We ran LDA on ZrAgScS₄ [Imma, no. 74] and found that its orientationally averaged effective hole mass (harmonic average) is 0.321 mₑ. We ran r2SCAN+rVV10 on a neutral V-on-Pd antisite in VPt2Pd [P4/mmm] (32-atom cell, from the pure elements) and found that its E_form is -0.7 eV. When cadmium replacing gold (Cd_Au) in AuPdCa [C2/m, no. 12] (1 out of 12) is calculated with r2SCAN+SOC, the density of states N(E) averaged over approximately EF ± 0.4 eV is 0.346 states/eV per atom. When a neutral Ca vacancy in Ca2TiVO6 [C2/m] (40-atom cell) is calculated with PBEsol, the density of states N(E) averaged over approximately EF ± 0.4 eV is 0.253 states/eV per atom, the spin polarization around the Fermi energy is 26.38 %, the total magnetization of the cell is 1.254 Bohr magnetons and the maximum atom-resolved spin moment is 0.231 Bohr magnetons. When the (010) Au₃Sb₂ surface [Pbam, no. 55] (8.4 Å thick) is calculated with r2SCAN, the density of states N(E) averaged over approximately EF ± 0.2 eV is 0.407 states/eV per atom. When Sr3Al2Sn4 [C2/m] is calculated with PBEsol, the density of states N(E) averaged over approximately EF ± 0.4 eV is 0.249 states/eV per atom. We ran HSE06 on Pb₂SSe [Fmmm, no. 69] and found that its calculated band-gap energy is 0.8 eV. Measurements on PbS0.5Se0.5 (alloy, Fm-3m) find a band gap of 0.33 eV (300 K). When the (100) RhSr₂BaO₅ surface [Immm, no. 71] (5.7 Å thick) is calculated with HSEsol, the magnetization M is 0.2 Bohr magnetons per atom. When the (010) SnSiO₄ surface [Cmmm, no. 65] (6.4 Å thick) is calculated with HSE06@PBE, the electron affinity is 5.4 eV. We ran r2SCAN+SOC on the (100) surface of Ba2CuN2 [I4/mmm] (6.0 Å film) and found that its density of states N(E) averaged over approximately EF ± 0.2 eV is 0.598 states/eV per atom. We ran HSE06 on antimony replacing vanadium (Sb_V) (site 1 of 2) in V₃Zn₂O₈ [C2/m, no. 12] (1 out of 6) and found that its calculated maximum bandgap in the neighbourhood of the Fermi energy is 1.922 eV, its calculated ε(lowest unoccupied) − ε(highest occupied) is 1.922 eV, its total magnetization of the cell is 2 Bohr magnetons and its maximum atom-resolved spin moment is 1.605 Bohr magnetons. When HfW4O12 [I4/mmm] is calculated with r2SCAN+SOC, the density of states N(E) averaged over approximately EF ± 0.4 eV is 0.293 states/eV per atom. We ran BEEF-vdW on the (110) surface of Nb2WMo [Fm-3m] (4.5 Å film) and found that its work function is 4.6 eV. When a neutral Si vacancy (8-fold site) in NbNiSi2 [P4/nmm] (32-atom cell, from the pure elements) is calculated with r2SCAN (remark: doubtful), the E_form is 2.4 eV. When a nanosheet of InSbTe₂ [P2₁/m, no. 11] (1L) is calculated with rVV10, the cleavage energy Ecl is 0.5 J m-2. We ran HSE06 on MgZr2Ti [P4/mmm] (remark: doubtful: it includes the strain energy of another functional's geometry) and found that its heat of formation is 0.0 eV/atom.